Computed values

When a Bi substitutional on Mg (Bi_Mg) in MgKAs [Pmmn, #59] (under -3% of biaxial strain in the (100) plane (on the ordered crystal's own axes), 1 in 8) is calculated with mBJ, the calculated largest spacing between adjacent energy levels near the Fermi level is 0.931 eV and the calculated energy gap between occupied and unoccupied states is 0.069 eV.
We ran AM05 on ZrHf3O8 [Pmm2, #25] and found that its calculated largest spacing between adjacent energy levels near the Fermi level is 4.393 eV and its calculated energy gap between occupied and unoccupied states is 4.393 eV.
We ran rSCAN on the neutral O self-interstitial (O_i) in SnMg2SiO6 [R3, #146] (40-atom cell) and found that its calculated largest spacing between adjacent energy levels near the Fermi level is 3.634 eV and its calculated energy gap between occupied and unoccupied states is 3.634 eV.
When the neutral Li self-interstitial (Li_i) in CrLi2O4 [Cmcm, #63] (28-atom cell) is calculated with PBEsol+U, the calculated largest spacing between adjacent energy levels near the Fermi level is 2.077 eV and the calculated energy gap between occupied and unoccupied states is 0.000 eV.
We ran PBE on Ga2CdO4 spinel and found that its calculated largest spacing between adjacent energy levels near the Fermi level is 1.551 eV and its calculated energy gap between occupied and unoccupied states is 1.551 eV. Experiment gives it a band gap of 3.5 eV (powder, diffuse reflectance).
When the neutral O self-interstitial (O_i) in Ta2LiKO6 [R3, #146] (30-atom cell) is calculated with PBE, the calculated largest spacing between adjacent energy levels near the Fermi level is 2.345 eV and the calculated energy gap between occupied and unoccupied states is 2.345 eV.
When the neutral Ta vacancy (V_Ta) in TaAlBa2O6 [Fm-3m, #225] (40-atom cell) is calculated with LAK, the calculated largest spacing between adjacent energy levels near the Fermi level is 4.115 eV and the calculated energy gap between occupied and unoccupied states is 0.000 eV.
When SiGe [R3m] (under +0.5% of biaxial strain in the (0001) plane ({111} on the underlying cubic axes)) is calculated with HSE06@PBE, the calculated largest spacing between adjacent energy levels near the Fermi level is 0.987 eV and the calculated energy gap between occupied and unoccupied states is 0.987 eV. In the lab, Si0.5Ge0.5 (alloy, amorphous) shows an optical gap of 1.43 eV (film, hydrogenated a-Si,Ge:H, about 50 at.% Ge, magnetron sputtered, Tauc plot).
When a Ba substitutional on K (Ba_K) in cubic perovskite MgKH3 (1 in 8) is calculated with mBJ, the calculated largest spacing between adjacent energy levels near the Fermi level is 4.414 eV and the calculated energy gap between occupied and unoccupied states is 0.000 eV.
We ran HSE06 on Sr2SeS [P4/nmm] and found that its calculated largest spacing between adjacent energy levels near the Fermi level is 3.136 eV and its calculated energy gap between occupied and unoccupied states is 3.136 eV.
When a neutral V vacancy in zircon-type LuVO4 [I41/amd] (36-atom cell) is calculated with HSE06, the calculated largest spacing between adjacent energy levels near the Fermi level is 1.423 eV, the calculated energy gap between occupied and unoccupied states is 0.452 eV, the net magnetic moment of the simulation cell (spin only) is 5 μB and the largest single-site spin moment (m_max) is 1.130 μB. In experiments on undoped LuVO4 (I41/amd), the band gap is 3.79 eV (normal-incidence reflectance maximum).
We ran r²SCAN+rVV10 on a neutral O interstitial in HfZrSi2O8 [I-4m2] (36-atom cell) and found that its calculated largest spacing between adjacent energy levels near the Fermi level is 4.425 eV and its calculated energy gap between occupied and unoccupied states is 4.425 eV.
We ran MS2 on the neutral Te vacancy (V_Te) (3-fold site) in a sheet of Sb2SSeTe (20-atom cell) and found that its calculated largest spacing between adjacent energy levels near the Fermi level is 0.451 eV and its calculated energy gap between occupied and unoccupied states is 0.451 eV.
When the neutral Mg vacancy (V_Mg) (next to 3 S and 1 Se) in Mg2SSe [R3m, #160] (32-atom cell) is calculated with HSE03, the calculated largest spacing between adjacent energy levels near the Fermi level is 2.445 eV, the calculated energy gap between occupied and unoccupied states is 0.680 eV, the net magnetic moment of the simulation cell (spin only) is 2 μB and the largest single-site spin moment (m_max) is 0.386 μB.
When Li2TaNbO6 [R3] is calculated with revPBE, the calculated largest spacing between adjacent energy levels near the Fermi level is 3.551 eV and the calculated energy gap between occupied and unoccupied states is 3.551 eV.
We ran HSE06 on ZnMgO2 [P3m1, #156] and found that its calculated largest spacing between adjacent energy levels near the Fermi level is 3.360 eV and its calculated energy gap between occupied and unoccupied states is 3.360 eV. In the lab, Mg0.5Zn0.5O (alloy) shows a band gap of 4.5 eV (film, metastable solid solution).
We ran PBEsol on a Zn substitutional on Cd (Zn_Cd) in chalcopyrite CdSiAs2 (1 in 8) and found that its calculated largest spacing between adjacent energy levels near the Fermi level is 0.622 eV and its calculated energy gap between occupied and unoccupied states is 0.622 eV. As measured, undoped CdSiAs2 (I-42d) has a band gap of 1.55 eV.
When an In substitutional on Ni (In_Ni) in MoNiSr2O6 [I4/m, #87] (1 in 4) is calculated with PBEsol, the calculated largest spacing between adjacent energy levels near the Fermi level is 0.417 eV and the calculated energy gap between occupied and unoccupied states is 0.000 eV. When MoNiSr2O6 (I4/m) is measured, the band gap is 2.1 eV (nanostructure, optical absorption).
When Si15P [F-43m, #216] is calculated with rSCAN, the calculated largest spacing between adjacent energy levels near the Fermi level is 0.309 eV and the calculated energy gap between occupied and unoccupied states is 0.000 eV.
We ran PBE0 on KLaTi2O6 [P4/mmm] and found that its calculated largest spacing between adjacent energy levels near the Fermi level is 4.035 eV and its calculated energy gap between occupied and unoccupied states is 4.035 eV.
We ran r²SCAN on the neutral Si vacancy (V_Si) (site 1 of 2) in GeSi3O8 [Cmmm, #65] (24-atom cell) and found that its calculated largest spacing between adjacent energy levels near the Fermi level is 4.426 eV and its calculated energy gap between occupied and unoccupied states is 0.000 eV.
When a Ba substitutional on Rb (Ba_Rb) in cubic perovskite MgRbH3 (1 in 8) is calculated with PBE, the calculated largest spacing between adjacent energy levels near the Fermi level is 2.243 eV and the calculated energy gap between occupied and unoccupied states is 0.000 eV.
When a neutral Cd vacancy in CdSnO3 [C2/m] (30-atom cell) is calculated with WC, the calculated largest spacing between adjacent energy levels near the Fermi level is 0.673 eV and the calculated energy gap between occupied and unoccupied states is 0.000 eV. In the lab, undoped CdSnO3 (perovskite) shows a band gap of 3.0 eV.
When MgCd2Zn3O6 [P3m1] is calculated with PBE+D3(BJ), the calculated largest spacing between adjacent energy levels near the Fermi level is 0.267 eV and the calculated energy gap between occupied and unoccupied states is 0.267 eV.
When Sn substituting for Sb in Al4SbAs3 [P-43m] (1 in 4) is calculated with r²SCAN, the calculated largest spacing between adjacent energy levels near the Fermi level is 0.803 eV and the calculated energy gap between occupied and unoccupied states is 0.000 eV.
We ran HSE03 on TiZrBa2O6 [P4mm, #99] and found that its calculated largest spacing between adjacent energy levels near the Fermi level is 3.731 eV and its calculated energy gap between occupied and unoccupied states is 3.731 eV. In experiments on TiZrBa2O6 (alloy, Pm-3m), the band gap is 3.3 eV (diffuse reflectance).
When Rh2O3 [R-3c] is calculated with PBE0, the calculated largest spacing between adjacent energy levels near the Fermi level is 3.268 eV and the calculated energy gap between occupied and unoccupied states is 3.268 eV. Experiment gives it a band gap of 1.4 eV (I).
When FeSi-type RuSi is calculated with PBE, the calculated largest spacing between adjacent energy levels near the Fermi level is 0.227 eV and the calculated energy gap between occupied and unoccupied states is 0.227 eV. Measurements on it find a band gap of 0.26 eV (electrical transport).
We ran PBE on Bi substituting for Ge in SnGe2SiO8 [C2] (1 in 4) and found that its calculated largest spacing between adjacent energy levels near the Fermi level is 1.416 eV and its calculated energy gap between occupied and unoccupied states is 0.410 eV.
We ran PBE+D3(BJ) on an O substitutional on N (O_N) in LiCNS [P6_3mc, #186] (25% O) and found that its calculated largest spacing between adjacent energy levels near the Fermi level is 1.454 eV and its calculated energy gap between occupied and unoccupied states is 0.665 eV.
We ran r²SCAN+D3(BJ)-ATM on an Ag substitutional on Li (Ag_Li) in B1 LiCl (1 in 27) and found that its calculated largest spacing between adjacent energy levels near the Fermi level is 5.189 eV and its calculated energy gap between occupied and unoccupied states is 5.189 eV. Experiment gives undoped LiCl (NaCl structure, Fm-3m) a band gap of 9.5 eV (approximate value).
When ZnMg3O4 [Pm-3m, #221] is calculated with r²SCAN, the calculated largest spacing between adjacent energy levels near the Fermi level is 3.050 eV and the calculated energy gap between occupied and unoccupied states is 3.050 eV.